Computed values

## tetragonal MgSc3Ru2 in P4/mmm
PBEsol results
softest optical mode frequency at q = 0 (negative if unstable): 84.43 cm⁻¹

## monoclinic ordered NaInS1.5Se0.5 in C2
PBEsol results
remark: without LO-TO splitting
highest optical phonon frequency at Γ: 325 cm⁻¹

## tetragonal Y2CuZnSb2O2 in P-4m2
r²SCAN+rVV10 results
electronic density of states near the Fermi level (within about 0.2 eV): 0.147 states/eV per atom

## tetragonal MgBe4SSe4 in I-4m2
HSE06 results
volumetric mass density: 3.753 g/cc
mean nearest-neighbour distance: 2.241 Å
length of lattice vector a: 3.676 Å
length of lattice vector c: 26.73 Å
average nearest-neighbor distance at the 4-coordinate Mg site: 2.516 Å

## hcp Cd in P63/mmc
r2SCAN results
volumetric mass density: 8.411 g/cc
average nearest-neighbor distance at the 12-coordinate Cd site: 3.175 Å
experiment: density 8.64 g/cm³ (given as specific gravity)

## Ga6As5N in P31m
r2SCAN results
average volume per atom: 20.4 A^3/atom

## cubic MoRu in Pm-3m
PBEsol+SOC results
remark: doubtful
net magnetization: 0.28 μB per atom

## rhombohedral lithium niobate in R3c
PBEsol results
modulus of rigidity (Hill average): 67.20 GPa
Young's modulus (Voigt–Reuss–Hill average): 169.0 GPa
c11: 202.4 GPa
c12: 61.28 GPa
c13: 71.54 GPa
c33: 237.2 GPa
experiment: shear modulus 68 GPa, Young's modulus 170 GPa, C11 200 GPa (trigonal, single crystal, 298 K, adiabatic), C12 53 GPa (single crystal), C13 75 GPa (single crystal), C33 241.3 GPa (single crystal, congruent composition)

## rhombohedral ordered Mg0.5Cd0.5Te in R3m, -3% axial strain in the [0001] direction
HSE06 results
theoretical energy band gap: 2.08 eV

## AuSnIn2 in Pm
HSEsol results
remark: doubtful: it relaxed to a cell whose proportions differ from the given one's by over 8%
average volume per atom: 24.0 A^3/atom

## tetragonal Hf2Ge in I4/mcm
mBEEF results
electronic density of states near the Fermi level (within about 0.2 eV): 0.390 states/eV per atom

## monoclinic ordered Hf0.5Ti0.5S1.5Se0.5 in Cm
r²SCAN+D3(BJ) results
formation energy per atom: -1.66 eV per atom

## tetragonal Sn3Ge2C in I-4m2, +1% axial strain in the [001] direction
PBEsol results
remark: without LO-TO splitting
highest optical phonon frequency at Γ: 440 cm⁻¹

## rhombohedral ordered In0.8Al0.2N in R3m, -4.5% axial strain in the [1-100] direction
PBEsol results
remark: without LO-TO splitting
highest optical phonon frequency at Γ: 745 cm⁻¹

## tetragonal SrAl2Te4 in P4/nbm, -3% isotropic strain within the (110) plane
LDA results
strain-induced change in total energy: 14.69 meV/atom
avg. in-plane stress (+ = tension): -2.514 GPa

## trigonal LaH2I in P-3m1, under +5.4% shear between [11-20] and [0001]
HSE06+D3 results
mean nearest-neighbour distance: 2.591 Å
minimum first-shell distance around La: 2.367 Å
maximum distance from La to its first-shell neighbors: 2.566 Å

## MoSi2-type Au2Al
PBEsol+SOC results
softest optical mode frequency at q = 0 (negative if unstable): 92.91 cm⁻¹

## tetragonal ZrRuAuZn in I-4m2
SCAN results
remark: doubtful: it includes the strain energy of another functional's geometry
formation energy per atom: -0.49 eV per atom

## AlBAs2 in P-4m2, +1.5% biaxial strain in the (001) plane
HSE06 results
softest optical mode frequency at q = 0 (negative if unstable): 84.64 cm⁻¹

## orthorhombic Al3NP2 in C222
PBEsol results
formation energy per atom: -0.68 eV per atom

## Mg2GeSiAs4 in I-4
AK13 results
mean high-frequency relative permittivity: 7.893
mean long-wavelength refractive index: 2.809

## cubic LiMgRhH6 in F-43m
PBEsol results
bulk modulus B0: 59 GPa

## tetragonal La2GeMoO8 in I-4, +2.4% isotropic strain within the (001) plane
r2SCAN results
softest optical mode frequency at q = 0 (negative if unstable): 92.95 cm⁻¹
mean high-frequency relative permittivity: 4.268
mean long-wavelength refractive index: 2.066
birefringence Δn (ne − no): -0.051

## TiSiO4 in I-4, +2% biaxial strain in the (001) plane
rigid-ion Morse (force field) results
strain-induced change in total energy: 4.291 meV/atom
avg. in-plane stress (+ = tension): 1.705 GPa

## tetragonal Nb2PtNi in I4/mmm
HSE06 results
electronic density of states near the Fermi level (within about 0.2 eV): 0.558 states/eV per atom
mean magnitude of the group velocity on the Fermi surface: 5.867 10⁵ m/s

## tetragonal ZrNbSb in I4/mmm, -1% isotropic strain within the (100) plane
r2SCAN results
length of lattice vector c: 14.84 Å
volumetric mass density: 8.030 g/cc
mean nearest-neighbour distance: 2.908 Å
minimum first-shell distance around Sb: 2.898 Å
maximum distance from Sb to its first-shell neighbors: 2.945 Å
strain component in the direction normal to (100): 1.491 %

## rhombohedral ordered ZnS0.8Te0.2 in R3m
PBE0 results
theoretical energy band gap: 1.84 eV

## ScZrN2 in P4/mmm, -1.5% uniaxial strain along [110]
PBEsol results
remark: without LO-TO splitting
highest optical phonon frequency at Γ: 552 cm⁻¹

## monoclinic Ba2YZrO6 in C2/m
PBEsol results
formation energy per atom: -3.09 eV per atom

## orthorhombic ordered CdSe0.6Te0.4 in Imm2, +1.6% isotropic strain within the (010) plane
HSE06 results
theoretical direct gap Eg,dir: 1.282 eV
strain-induced change in total energy: 3.690 meV/atom
avg. in-plane stress (+ = tension): 1.174 GPa
experiment: CdSe0.6Te0.4 (hexagonal, P63mc): band gap 1.55 eV (film, optical absorption)

## monoclinic Cd2ZnSTe2 in Cm
LDA results
remark: doubtful: it includes the strain energy of another functional's geometry
formation energy per atom: -0.45 eV per atom

## cubic Zr4N in Pm-3m
r2SCAN results
length of lattice vector a: 4.560 Å
volumetric mass density: 6.638 g/cc
mean nearest-neighbour distance: 2.469 Å